formula & space group & system & method & remark & result & observed \\
\hline
trigonal IrRuBaO$_{6}$ & P312 & - & r2SCAN & - & root-mean-square displacement of Ba along one axis at 298 K 0.100 Å; root-mean-square displacement of Ru along one axis at 298 K 0.075 Å; root-mean-square displacement of Ir along one axis at 298 K 0.074 Å; root-mean-square displacement of O along one axis at 298 K 0.100 Å & - \\
a-SnO$_{2}$ & - & $\mathrm{Ni_{Sn}}$, ⟨…⟩ over sites & HSE06 & this method failed its lab check; a learned potential made the glass & transition level ε(−/2−) measured from the VBM 1.65 eV; transition level ε(−/2−) measured down from the CBM 0.65 eV & - \\
orthorhombic GaCo$_{2}$La$_{2}$C & Immm & - & r2SCAN + spin-orbit coupling & - & magneto-crystalline anisotropy energy density K$_{MCA}$ 0.24 MJ/m³; E$_{MCA}$ 0.083 meV per magnetic atom & - \\
monoclinic Co$_{2}$Te$_{5}$ & C2/c & - & r2SCAN & - & Curie temperature 237 K; T$_{MFA}$ 265 K; Θ$_{CW}$ 265 K; bandwidth of the spin-wave dispersion 372 meV & - \\
rhombohedral Ni$_{2}$MnTi$_{3}$P$_{6}$O$_{24}$ & R3 & - & r2SCAN+U & - & root-mean-square displacement of Ni along one axis at 298 K 0.081 Å; root-mean-square displacement of Mn along one axis at 298 K 0.081 Å; root-mean-square displacement of Ti along one axis at 298 K 0.066 Å; root-mean-square displacement of P along one axis at 298 K 0.067 Å; root-mean-square displacement of O along one axis at 298 K 0.096 Å & - \\
tetragonal lanthanum oxybromide & P4/nmm & using the r²SCAN-relaxed structure & G0W0 from r2SCAN & - & calculated energy band gap 6.20 eV & optical gap 5.35 eV (powder, diffuse reflectance edge) \\
orthorhombic barium chlorate & Fdd2 & - & r2SCAN & - & √⟨u_a²⟩ of O at 298 K 0.180 Å; RMS atomic displacement (O, b axis, 298 K) 0.172 Å; O c-axis RMS displacement at 298 K 0.197 Å & - \\
monoclinic cupric oxide & C2/c & - & PBE0 & - & formation energy -0.72 eV/atom & formation enthalpy -0.815 eV/atom (tenorite, 298 K) \\
monoclinic CoNiKF$_{6}$ & C2 & - & r2SCAN+U & - & electric field gradient V$_{zz}$ at K -1.71 ×10²¹ V/m²; asymmetry parameter of the electric field gradient at K 0.17; absolute value of the nuclear quadrupole coupling constant of potassium 2.49 MHz; maximum potassium nuclear quadrupole resonance (NQR) frequency 1.25 MHz; electric field gradient V$_{zz}$ at Ni 0.80 ×10²¹ V/m²; asymmetry parameter of the electric field gradient at Ni 0.35 & - \\
orthorhombic Fe$_{2}$Sc$_{3}$Ge$_{3}$ & Cmcm & - & r2SCAN & With all its spins parallel, the crystal lies 26 meV per spin above this order in r2SCAN, which is far less than in the model. So its spins don't follow the model, and none of these values can be relied on & Néel point 288 K; T$_{MFA}$ 428 K; bandwidth of the spin-wave dispersion 169 meV; maximum magnon propagation speed 52 km s⁻¹; spin-wave velocity along the slowest direction 36 km s⁻¹ & - \\
tetragonal AuPdCa$_{4}$ & P4/mmm & - & r2SCAN & - & electric field gradient V$_{zz}$ at Au -3.37 ×10²¹ V/m²; asymmetry parameter of the electric field gradient at Au 0.00; absolute value of the nuclear quadrupole coupling constant of gold 44.5 MHz; maximum gold nuclear quadrupole resonance (NQR) frequency 22.3 MHz & - \\
cubic tungsten dinitride & Fd$\bar{3}$m & - & r2SCAN & - & electron-polaron mass m$_{pol}$ 0.27 m₀; effective mass of the hole polaron 0.62 m₀ & - \\
orthorhombic RhNiFe$_{14}$ & Cmmm & - & r2SCAN + spin-orbit coupling & - & Rh orbital moment for magnetization along the a axis 0.051 μB; m$_{orb}$(Rh) for M ∥ b 0.051 μB & - \\
a-InSe (atomic ratio In:Se = 11:89) & - & - & r2SCAN with HSE06's shift & - & calculated Tauc optical gap 1.363 eV & - \\
triclinic lithium nitridoferrate(II) & P$\bar{1}$ & - & r2SCAN & - & hole mass m$_{h}$ at 21 degrees from [01$\bar{1}$] 4.0 m₀; effective hole mass along a direction tilted 16° from the normal to the b–c plane 6.5 m₀; hole mass m$_{h}$ at 6 degrees from [011] 21 m₀ & - \\
tetragonal Ni$_{12}$P$_{5}$ & - & - & r2SCAN & - & hyperbolic window width 0.00 eV & - \\